{"compound": "rhombohedral Al₃SbTe₃", "space_group": "R3m", "method": "DD-RSH-CAM with spin-orbit coupling", "computed smallest vertical gap relative to the band gap E_g, both from DD-RSH-CAM [eV]": 0.02}
{"compound": "orthorhombic BiAsO₃", "space_group": "Pnma", "method": "r2SCAN+rVV10", "crystallographic density D_x [g/cc]": 7.14, "cohesive energy per atom [eV atom⁻¹]": 4.13}
{"compound": "hexagonal HfAuGa", "space_group": "P6̄m2", "method": "r²SCAN", "crystallographic density D_x [g/cc]": 13.60, "energy above the convex hull of competing phases [meV atom⁻¹]": 12, "cohesive energy per atom [eV atom⁻¹]": 4.78, "density of states at the Fermi energy [per eV per atom]": 0.29}
{"compound": "monoclinic AgIn₂₃Sb₈S₄₈ (101) surface", "space_group": "Pm", "method": "r²SCAN", "surface energy σ [J/m^2]": 0.16}
{"compound": "Cu2HgSiSeS3", "space_group": "Cm", "method": "r²SCAN", "electronic contribution to the dielectric constant from r2SCAN": 8.92}
{"compound": "orthorhombic CsNbB₂O₆", "space_group": "Pmn2₁", "method": "r²SCAN", "crystallographic density D_x [g/cc]": 3.86, "energy above the convex hull of competing phases [meV atom⁻¹]": -12, "cohesive energy per atom [eV atom⁻¹]": 6.37}
{"compound": "monoclinic ZnSc₃InGa₄TiO₁₅", "space_group": "C2", "method": "an optimally tuned hybrid (PBE-based)", "tuned short-range exact-exchange mixing parameter [%]": 28.7, "Wannier spread Ω of the orbital used for tuning [Å²]": 0.93}
{"compound": "monoclinic RuOsTe₄", "space_group": "P2₁/c", "method": "r2SCAN+rVV10", "G-modulus [GPa]": 94, "modulus of elasticity [GPa]": 228}
{"compound": "orthorhombic YZr₂V₃N₃ (100) surface", "space_group": "Pmm2", "method": "r²SCAN", "surface energy σ [J/m^2]": 1.20}
{"compound": "orthorhombic SiC", "space_group": "Pbca", "method": "HSE06", "volume per atom [Å³ per atom]": 10.4, "experiment": "SiC (R3m): volume = 10.33 Å³/atom (diffraction)"}
{"compound": "Hf6Be2PbSi4Te2", "space_group": "Cmmm", "method": "r2SCAN+rVV10", "Wulff-averaged surface energy [J/m^2]": 0.84, "Wulff area fraction of the main facet family [%]": 64, "flatness of the Wulff construction": 3.78, "elongation of the Wulff shape": 1.1, "particle sphericity from the Wulff construction": 0.68, "formation energy of a 5 nm nanoparticle [eV atom⁻¹]": -0.564}
{"compound": "tetragonal ThAl₄C₄", "space_group": "I4", "method": "HSE06", "computed VBM–CBM gap [eV]": 0.46}
{"compound": "monoclinic RhIrCu₂B₂", "space_group": "Cc", "method": "r²SCAN", "G-modulus [GPa]": 69, "modulus of elasticity [GPa]": 186}
{"compound": "rhombohedral MgHfO₃", "space_group": "R3c", "method": "HSE06", "HSE06 minimum same-k energy spacing from the lowest conduction band to the next near the conduction band minimum (up to 5 eV) [eV]": 0.22}
{"compound": "WMo2O6", "space_group": "I4/m", "method": "r2SCAN+U", "magnetic moment [μB/atom]": 0.00}
{"compound": "BaSr7Zn8O16", "space_group": "Pm", "method": "HSEsol", "computed VBM–CBM gap [eV]": 3.90}
{"compound": "orthorhombic KNb₂O₄", "space_group": "Pmmn", "method": "PBEsol", "formation energy [eV atom⁻¹]": -2.48}
{"compound": "spinel ZnAl₂S₄", "method": "r²SCAN", "formation energy [eV atom⁻¹]": -1.20}
{"compound": "triclinic CsHS₄", "space_group": "P1", "method": "r2SCAN+rVV10", "crystallographic density D_x [g/cc]": 2.82, "energy above the convex hull of competing phases [meV atom⁻¹]": 33, "cohesive energy per atom [eV atom⁻¹]": 3.04}
{"compound": "CuMnO2", "space_group": "C2/m", "method": "HSE06", "computed smallest direct band-gap energy E_g,dir [eV]": 2.50}
{"compound": "tetragonal Sc₂AgZn (102) surface", "space_group": "P4/mmm", "method": "r²SCAN", "E_vac − E_F [eV]": 3.80}
{"compound": "triclinic MgAl₃PTe₄", "space_group": "P1", "method": "r²SCAN", "magnetic moment [μB/atom]": 0.00}
{"compound": "Cu3HfTa3O12", "space_group": "P2/c", "system": "neutral O vacancy, O-rich", "method": "r²SCAN", "E_f [eV]": 4.17}
{"compound": "Li12Al13O26", "space_group": "R-3", "method": "r²SCAN", "crystallographic density D_x [g/cc]": 3.39, "cohesive energy per atom [eV atom⁻¹]": 5.66, "density of states at the Fermi energy [per eV per atom]": 0.222}
{"compound": "orthorhombic AuVO₃", "space_group": "Pbcm", "method": "r²SCAN", "volume per atom [Å³ per atom]": 16.4}
{"compound": "tetragonal V₂FePd₃", "space_group": "P4/mmm", "method": "r²SCAN", "B_0 [GPa]": 130}
{"compound": "orthorhombic ordered MgSe₀.₅S₀.₅ (001) surface", "space_group": "Pnma", "method": "r²SCAN", "surface energy σ [J/m^2]": 0.47}
{"compound": "hexagonal Th₃IrIn₅", "space_group": "P6̄2m", "method": "r²SCAN", "volume per atom [Å³ per atom]": 25.7}
{"compound": "monoclinic Tl₂In₂SeS₃", "space_group": "C2/c", "method": "r2SCAN+rVV10", "volume per atom [Å³ per atom]": 27.9}
{"compound": "triclinic CaNi₁₀Zn₁₉", "space_group": "P1̄", "method": "r²SCAN", "crystallographic density D_x [g/cc]": 7.79, "cohesive energy per atom [eV atom⁻¹]": 2.73, "density of states at the Fermi energy [per eV per atom]": 0.344}
{"compound": "triclinic NaNi₁₇CuIn₃₆Sn₅", "space_group": "P1", "method": "PBEsol", "volume per atom [Å³ per atom]": 19.1}
{"compound": "Sr5CdIr4O18", "space_group": "C2", "method": "r²SCAN", "B_0 [GPa]": 70}